Within RS-DDH, Pb_{In} in indium gallium aluminum oxide InGaAl2O6 (space group R3m) (site fraction 1/4) is found to have a calculated largest gap near E<sub>F</sub> of 2.044 eV and a calculated energy gap between occupied and unoccupied states of 0.000 eV.
Within LC-ωPBE, K<sub>2</sub>MnHgCl<sub>6</sub> (space group P-1, triclinic) (remark: not the ground state) is found to have a calculated largest gap near E<sub>F</sub> of 7.315 eV, a calculated energy gap between occupied and unoccupied states of 7.315 eV and a largest on-site spin moment of 4.557 Bohr magnetons.
A Ge<sub>N</sub> center in Ag<sub>3</sub>NO<sub>3</sub>Se (space group R3c, rhombohedral) (1 of 4 replaced) was studied in AK13, where its calculated largest gap near E<sub>F</sub> equals 0.969 eV and its calculated energy gap between occupied and unoccupied states equals 0.000 eV.
A neutral v<sub>F</sub> center (site 1 of 3) in CsY<sub>2</sub>F<sub>7</sub> (space group Cmmm, orthorhombic) (40 atoms/cell) was studied in HSE, where its calculated largest gap near E<sub>F</sub> equals 6.444 eV, its calculated energy gap between occupied and unoccupied states equals 1.415 eV, its net μ<sub>spin</sub> per cell equals 1 Bohr magnetons and its largest on-site spin moment equals 0.053 Bohr magnetons.
Within HSE, CuAlI4 (space group I-4) is found to have a calculated largest gap near E<sub>F</sub> of 3.996 eV and a calculated energy gap between occupied and unoccupied states of 3.996 eV.
Within B1WC, Cu<sub>2</sub>HgSiS<sub>3</sub>Te (space group Cm, monoclinic) is found to have a calculated largest gap near E<sub>F</sub> of 1.305 eV and a calculated energy gap between occupied and unoccupied states of 1.305 eV.
delafossite CuAlO<sub>2</sub> (space group R-3m, rhombohedral) was studied in r2SCANh, where its calculated largest gap near E<sub>F</sub> equals 3.184 eV and its calculated energy gap between occupied and unoccupied states equals 3.184 eV.
A neutral Al<sub>In</sub> center (site 2 of 2) in InAl<sub>2</sub>N<sub>3</sub> (space group R3, rhombohedral) (24 atoms/cell) was studied in DD-PBE0, where its calculated largest gap near E<sub>F</sub> equals 3.574 eV and its calculated energy gap between occupied and unoccupied states equals 3.574 eV.
Experiment gives undoped BN (P-6m2) an optical gap of 6.04 eV (deep-UV cryogenic micro-photoluminescence of the exciton). An Au<sub>B</sub> center (site 1 of 2) in BN (space group P-6m2, hexagonal) (dopant: Au, 5.56%) was studied in rVV10, where its calculated largest gap near E<sub>F</sub> equals 1.598 eV and its calculated energy gap between occupied and unoccupied states equals 0.329 eV.
Within DD-PBE0, a S<sub>Cl</sub> center in K<sub>3</sub>YCl<sub>6</sub> (space group R-3, rhombohedral) (1 of 24 replaced) (remark: doubtful) is found to have a calculated largest gap near E<sub>F</sub> of 4.569 eV.
A Cu<sub>Cd</sub> center (site 1 of 2) in Mg<sub>5</sub>Cd<sub>3</sub>S<sub>8</sub> (space group P-4, tetragonal) (1 of 6 replaced) was studied in HSE, where its calculated largest gap near E<sub>F</sub> equals 2.707 eV, its calculated energy gap between occupied and unoccupied states equals 0.000 eV, its net μ<sub>spin</sub> per cell equals 1 Bohr magnetons and its largest on-site spin moment equals 0.383 Bohr magnetons.
Experimentally, undoped Sr3V2O8 (R-3m) has an optical gap of 3.75 eV (powder, diffuse reflectance edge). A Na<sub>Sr</sub> center (10-fold site) in palmierite-type Sr<sub>3</sub>V<sub>2</sub>O<sub>8</sub> (1 of 6 replaced) was studied in HSE, where its calculated largest gap near E<sub>F</sub> equals 4.237 eV and its calculated energy gap between occupied and unoccupied states equals 0.000 eV.